PBEsol predicts that HfZr2VN2 (Amm2) has an enthalpy of formation of -1.3 eV/atom.

PET-OMAD-S (machine-learned potential) predicts that the tantalum niobium carbide TaNb<sub>2</sub>C<sub>3</sub> (P-3m1) has an enthalpy of formation of -0.7 eV/atom.

r2SCAN gives Ca2HfZrO6 (P4/mmm) an enthalpy of formation of -3.4 eV/atom.

PBEsol gives the gallium aluminum arsenide GaAl<sub>2</sub>As<sub>3</sub> (Cm) (Cm-type order, 39% pairs of dissimilar atoms) an enthalpy of formation of -0.4 eV/atom.

PET-MAD-S 1.6 (machine-learned potential) gives HgZn4S5 (R3m) an enthalpy of formation of -0.8 eV/atom.

MACE-MPA-0 (machine-learned potential) predicts that ORbTeY (Pmm2) has an enthalpy of formation of -1.9 eV/atom.

r2SCAN+rVV10 predicts that the lanthanum palladium nickel oxide La<sub>4</sub>PdNiO<sub>8</sub> (C2/m) (remark: not the ground state; doubtful: it includes the strain energy of another functional's geometry) has an enthalpy of formation of -2.8 eV/atom.

PBEsol predicts that the zinc cadmium gallium selenide ZnCdGa<sub>4</sub>Se<sub>8</sub> (C2) has an enthalpy of formation of -0.6 eV/atom.

SevenNet-0 (machine-learned potential) predicts that Mn3CuZn4 (Im-3m) has an enthalpy of formation of 0.1 eV/atom.

PBE gives Ta<sub>2</sub>Sn intermetallic (P6<sub>3</sub>/mmc) an enthalpy of formation of 0.2 eV/atom.

PBEsol gives Fe<sub>2</sub>CoPtNi<sub>4</sub> intermetallic (Pmm2) an enthalpy of formation of -0.1 eV/atom.

SevenNet-0 (machine-learned potential) predicts that O<sub>3</sub>SiZn (Ibam) (Ibam starting geometry) has an enthalpy of formation of -2.3 eV/atom. When O3SiZn (phase not stated) is measured, the formation enthalpy is -1262 kJ/mol.

PBE+D3(BJ) predicts that MoSe<sub>3</sub>TeTi (P3m1) has an enthalpy of formation of -0.7 eV/atom.

PET-OMat-S (machine-learned potential) gives the sodium antimonide NaSb (P6<sub>3</sub>/mmc) (NiAs-type input structure) an enthalpy of formation of 0.2 eV/atom. As measured, NaSb (P21/c) has a formation enthalpy of -64 kJ/mol, or -0.33 eV/atom (298 K, thermochemical tables).

PBEsol predicts that BrClIPbRb (Pmmm) has an enthalpy of formation of -1.3 eV/atom.

PBEsol predicts that Sr3HfZr2O9 (Cmmm) has an enthalpy of formation of -3.4 eV/atom.